O-form phosphorus(V) oxide by r²SCAN, of the electrons alone, at long wavelengths → refractive index anisotropy (Δn) 0.044, refractive index (RI) 1.575 [measured: size of the birefringence = 0.044 (orthorhombic (metastable)), refractive index = 1.545 (O-form, orthorhombic, at 589 nm, least principal value)]
Ba2Sr3Ge3 (space group I4cm, no. 108) by r²SCAN, from the Fermi surface → mean plasma frequency 0.68 eV
CaAg2HgCl6 (space group R-3, no. 148), temperature: 300 by PET-OMAD, anharmonic (SCPH), static frequency at 300 K (on a structure that the potential relaxed and DFT didn't) → static frequency of the lowest Γ-point optical phonon at 300 K from SCPH with a machine-learned potential 27 cm⁻¹
terbium monotelluride (space group P63/mmc, no. 194) by r²SCAN → mass density 7.99 g/cm3, N(EF) 0.632 per eV per atom
NaBO2 (space group R-3c) by r²SCAN → average volume per atom 10.7 Å³ per atom [measured: volume = 11.08 Å³/atom (diffraction)]
CsOCN (space group Ima2) by HSE → theoretical Eg^dir 5.99 eV
B2 RhZn by r²SCAN → mass density 10.50 g/cm3, E_compound − E_competing phases -41 meV atom⁻¹, cohesive energy Ec 3.89 eV per atom, N(EF) 0.47 per eV per atom
AgCuSe (space group Cmcm) by HSE → formation energy -0.21 eV per atom
calcium monofluorophosphate (space group P21/m, no. 11) by r²SCAN → formation energy -3.06 eV per atom
BaNiSn4 (space group Cmcm, no. 63) by r²SCAN → mass density 7.26 g/cm3, cohesive energy Ec 3.63 eV per atom, N(EF) 0.495 per eV per atom
GdMnNiB6 (space group Imm2, no. 44) by r²SCAN → shear modulus 150.3 GPa
ordered Cd0.5Zn0.5GeO3 (space group R-3, no. 148) by r²SCAN → average volume per atom 10.6 Å³ per atom
Bi2TeS2 (space group P3m1) by r²SCAN → magnetic moment 0.00 μB/atom
Ta3Te3Se (space group P63/m, no. 176), non-spin-polarized by r²SCAN+rVV10 → mass density 9.94 g/cm3, cohesive energy Ec 5.50 eV per atom, N(EF) 0.385 per eV per atom
tricadmium silicate (space group P-43m, no. 215) by a calculation of effective masses (r²SCAN on HSE06's structure, without spin-orbit coupling) → mean hole effective mass mh* 1.53 m0, DOS effective mass of electrons mde 0.24 m0, lightest principal electron mass 0.24 m0, largest principal value of the conduction-band effective mass tensor 0.24 m0, energy separation to the next conduction band at the CBM 5.00 eV, hole DOS mass 5.02 m0
AgSbBr4 (space group P2/c, no. 13) by r²SCAN+rVV10 → magnetic moment 0.00 μB/atom